DFT results

Pr2Cd6O8(O2) in C2/m; r²SCAN; average volume per atom 15.3 Å³/atom
Ni2FeAlV2O8 in C2/m, start: HSE06; spin-polarised G₀W₀@HSE06; HSE06+G0W0 offset of the lowest empty d level above the conduction band minimum 0.00 eV
CsAuI4O12 in P-1; r2SCANh; average volume per atom 17.2 Å³/atom [experiment: volume = 17.04 Å³/atom (293 K, diffraction)]
Au2InSn2Si3 in P-3m1; r²SCAN; net spin moment 0.00 μB/atom
MgSc4ON4 in I4/m; r²SCAN; bulk modulus B 198 GPa
TiSn3Sb5 in P-62m; r2SCAN+rVV10; formation energy per atom 0.04 eV per atom
hexagonal FeSe in P63/mmc; r2SCAN+rVV10; average volume per atom 17.6 Å³/atom [experiment: volume = 17.02 Å³/atom (diffraction)]
CaYFe4Si4 in P4/mmm; r²SCAN; maximum local magnetic moment 2.47 μ_B; magnetic polarization J 0.69 T; absolute value of the spin polarization at E_F 33 %; energy by which FM order is favored over the best competing order 13 meV per magnetic atom